{"compound": "simple cubic germanium", "space_group": "Pm3̄m, cubic", "method": "GGA-PBEsol", "atomic volume [Å^3/atom]": 19.0, "experiment": "Ge (Fd-3m): volume 22.64 Å³/atom (298 K, diffraction)"}